First-principles data

Task: estimate the HSE result for Y2Fe2CSi2 (C2/m).
Answer: theoretical band gap 0.00 eV
In the lab, Y2Fe2CSi2 (C2/m) shows a band gap of 0 eV (a metal, no gap).

Task: estimate the GGA-PBEsol result for LaScP(100) surface (I4/mmm) (6.3 Å film).
Answer: surface energy 1.11 J/m2

Task: estimate the GGA-PBEsol result for the (001) surface of YAlO3 (Pnma) (5.2 Å film).
Answer: surface energy 1.52 J/m2

Q: What does MACE-MPA-0 (machine-learned potential) give for a substitutional silver impurity at the nickel site (Ag_{Ni}) in SrNi2Ge (P63/mmc) (1 in 16)?
A: The substitution energy is 0.58 eV.

Q: What does rev-vdW-DF2 give for BiSbSTeSe (Cm)?
A: The mean distance from Te to its 3 nearest neighbours is 3.072 Å and the mean distance from Se to its 3 nearest neighbours is 2.952 Å.

Task: estimate the GGA-PBEsol result for TaNb2Si4Ge2 (P1).
Answer: density of states within about 0.4 eV of the Fermi level 0.320 states/eV per atom, shear modulus (Hill average) 138.7 GPa, Young's modulus (Hill average) 331.3 GPa, highest zone-centre vibration of the computed cell 388.1 cm⁻¹, energy of mixing from TaNb2Ge6 and TaNb2Si6 in the C222 structure 17.64 meV/atom and Poisson's ratio (Hill average) 0.195

Task: estimate the HISS result for ordered InP0.5As0.25Sb0.25(11-20) surface (P3m1) (8.6 Å film) (remark: doubtful: it includes the strain energy of another functional's geometry).
Answer: surface energy 0.48 J/m2

Q: What does GGA-PBEsol give for LiTbSe2(10-10) surface (R-3m) (4.7 Å film)?
A: The magnetic moment is 1.50 μB/atom.

Q: What does r2SCAN+D4 give for a two-dimensional structure of SbS2 (C2/m) (4 layers)?
A: The ionization potential is 4.91 eV.

Task: estimate the TM result for a substitutional nitrogen impurity at the boron site (N_{B}) in W2B (I4/mcm) (1 in 8).
Answer: density of states within about 0.4 eV of the Fermi level 0.531 states/eV per atom

Task: estimate the HISS result for YCuAs2(100) surface (I4/mmm) (9.6 Å film) (remark: doubtful: it includes the strain energy of another functional's geometry).
Answer: surface energy 1.35 J/m2

Q: What does r²SCAN give for a substitutional hydrogen impurity at the carbon site (H_{C}) (site 1 of 3) in Hf3Zr2C3N2 (Cm) (1 in 9)?
A: The density of states within about 0.4 eV of the Fermi level is 0.215 states/eV per atom.

Task: estimate the r²SCAN result for a neutral chlorine vacancy (V_{Cl}) in KCu2BiCl6 (P-1) (30-atom cell).
Answer: mean outward shift of the defect site's first shell of neighbours 1.479 Å and largest shift of a host atom 1.845 Å

Task: estimate the MS0 result for MgCd2Se3 (P-3m1).
Answer: theoretical smallest direct gap 1.138 eV

Task: estimate the r²SCAN result for Ag substituting for Nb in LiNbO2 (P63/mmc) (1 in 8).
Answer: substitution energy 6.49 eV

Q: What does r²SCAN give for a neutral palladium vacancy (V_{Pd}) in WPd2 (I4/mmm) (27-atom cell)?
A: The density of states within about 0.4 eV of the Fermi level is 0.672 states/eV per atom.

Task: estimate the GGA-PBEsol result for the (100) surface of MgLaIrGe2 (I-4m2) (8.3 Å film).
Answer: work function 3.44 eV

Q: What does HSE give for Rb6TeSe5 (P31m) (remark: doubtful: the cell and its end members may not have kept one structure)?
A: The energy of mixing from RbSe and RbTe in the P-62m structure is 5.186 meV/atom.

Task: estimate the GGA-PBEsol result for a substitutional hafnium impurity at the lanthanum site (Hf_{La}) in SrLaRu2Ge2 (P4mm) (1 in 4).
Answer: substitution energy 0.89 eV

Task: estimate the r2SCAN+rVV10 result for Co substituting for Cu in Cu2ZnSiS3Se (Cm) (1 in 8).
Answer: theoretical widest gap near the Fermi level 0.999 eV and theoretical gap between filled and empty levels 0.999 eV

Task: estimate the GGA-PBEsol result for CoNi4 (I4/m).
Answer: bulk modulus 233 GPa

Q: What does GGA-PBEsol give for a substitutional calcium impurity at the strontium site (Ca_{Sr}) in SrMg2Pd (Cmcm) (1 in 8)?
A: The density of states within about 0.4 eV of the Fermi level is 0.544 states/eV per atom.

Task: estimate the HSE result for the (11-20) surface of CsRbHCl (R3m) (9.1 Å film).
Answer: ionization potential 4.24 eV

Q: What does vdW-DF3-opt2 give for Y4AgZn(101) surface (P4/mmm) (10.2 Å film)?
A: The density of states within about 0.2 eV of the Fermi level is 1.448 states/eV per atom.